Calculated properties

crystal; space group; case; expt.; theory; remark; result
BaPbTi₂O₆; Amm2; -; -; GW (G₀W₀@PBE); -; computed band gap 3.76 eV
InB2N3; -; sheet, +3% uniaxial strain in its plane, at right angles to a shortest lattice vector; -; HSE06 hybrid DFT; -; ionization potential 5.91 eV
ordered GaTe₀.₇₅Se₀.₂₅; P3̄m1; P3̄m1 ordering, 17% unlike pairs; -; PBE+D4; doubtful: it includes the strain energy of another functional's geometry; energy per atom referenced to the P3m1 atomic arrangement 1.181 meV/atom
CuAlTi₂O₆; R3; -; -; GGA-PBE; -; E_form -2.54 eV atom⁻¹
ordered AlTe₀.₅Se₀.₂₅S₀.₂₅; P3m1; -; -; PBE+D3(BJ); without LO-TO splitting; top zone-centre optical mode 457 cm⁻¹
zinc-blende aluminum monophosphide; F4̄3m; -; -; optB86b-vdW; -; volume 20.7 Å^3/atom
TlPb2; P6/mmm; -; -; MACE-MPA-0 (machine-learned potential); -; volume 32.1 Å^3/atom
ScAgSn₂O₆; I4̄2m; -; -; GGA-PBEsol; -; E_form -1.73 eV atom⁻¹
CuMnCl₄; Cmmm; -; -; GGA-PBEsol; doubtful; "⟨d_NN⟩ 2.390 angstrom; a 7.910 angstrom; length of lattice vector b 8.495 angstrom; unit-cell parameter c 3.556 angstrom"
InBNSb; P3m1; -; -; r2SCAN meta-GGA; -; lowest Γ-point phonon frequency excluding acoustic modes (imaginary reported as negative) 67.65 cm⁻¹
niobium(IV) oxide (NbO₂); I4₁/amd; -; NbO2 (I41/a): volume 11.71 Å³/atom (diffraction); GGA-PBE; -; volume 12.0 Å^3/atom
K2SeBr6; Fm-3m; +0.5% uniaxial strain along [110]; -; r2SCAN meta-GGA; doubtful; hole effective mass (harmonic mean over directions) 1.081 m_0